Within LDA, Zn2GaAl (space group C2/m) (at 16 GPa) (remark: without LO-TO splitting) is found to have a highest Γ-point phonon frequency of 336 1/cm.

BaY$_3$Al$_8$ (space group P3m1, trigonal) was studied in PBEsol, where its heat of formation equals -0.41 eV per atom.

Within PBEsol, ordered MgS$_{0.2}$Se$_{0.8}$ (space group Immm, orthorhombic) (under an applied pressure of 4 GPa) is found to have a cell volume per atom of 18.6 Å³ per atom.

Within PBEsol, LiScNiPb (space group F$\bar{4}$3m, cubic) is found to have a density ρ of 8.281 g/cc, a mean distance to the closest neighbouring atom of 2.745 Å, a lattice parameter a of 6.340 Å and a mean Pb-site bond distance (CN = 8) of 2.745 Å.

K$_3$Na$_3$O$_2$S (space group Cm, monoclinic) was studied in r2SCAN, where its bulk modulus K equals 22 GPa.

TeS$_2$ (space group Fdd2, orthorhombic) was studied in PBEsol (remark: without LO-TO splitting), where its highest Γ-point phonon frequency equals 335 1/cm.

ordered Mg$_{1.5}$Zn$_{0.5}$GeO$_4$ (space group P$\bar{3}$m1, trigonal) was studied in PBEsol, where its VRH shear modulus G equals 46.08 GPa, its aggregate Young's modulus Y (VRH) equals 122.5 GPa, its C11 equals 162.4 GPa, its C12 equals 97.27 GPa and its C13 equals 64.81 GPa.

Ta$_2$Si$_3$C$_5$ (space group P3m1, trigonal) (uniaxial strain ε = -1.5% along [0001]) was studied in r2SCAN, where its mean lateral strain ε$_{lat}$ equals 0.312 %.

ZnInF6 (space group R-3) (+3.6% shear strain between [0001] and [1-100]) was studied in r2SCAN (remark: without LO-TO splitting), where its highest Γ-point phonon frequency equals 549 1/cm.

Within r2SCAN, ordered Sn$_{0.25}$Si$_{0.75}$ (space group Pmma, orthorhombic) (uniaxial strain ε = -1% along [001]) is found to have a lattice parameter a of 4.004 Å, a unit cell dimension b of 4.060 Å, a unit cell dimension c of 11.41 Å, a density ρ of 3.633 g/cc, a mean distance to the closest neighbouring atom of 2.427 Å and a shortest bond length from Si to its first coordination sphere of 2.384 Å.

Within DD-PBE0, Ag2CdSiS4 (space group Pmn21) is found to have a calculated smallest direct gap of 2.356 eV. In the lab, it shows a band gap of 2.56 eV (powder, diffuse reflectance).

TiMoSi (space group Ima2, orthorhombic) was studied in PBEsol, where its heat of formation equals -0.61 eV per atom.

Within PBEsol, Hf$_6$Al$_3$CN$_2$ (space group C2/m, monoclinic) is found to have a cell volume per atom of 15.7 Å³ per atom.

Within HSE06, MoPt$_2$Au (space group P4/mmm, tetragonal) (keeping the MoPt$_2$Cu lattice) is found to have a calculated E$_{gap}$ of 0.00 eV.

CaTiAu$_2$Ge (space group I$\bar{4}$m2, tetragonal) was studied in optPBE-vdW, where its heat of formation equals -0.54 eV per atom.

Sn$_2$PtS$_3$Se$_3$ (space group Cm, monoclinic) (under an applied pressure of 2 GPa) was studied in LDA (remark: doubtful: it relaxed to a cell whose proportions differ from the given one's by over 8%), where its cell volume per atom equals 20.7 Å³ per atom.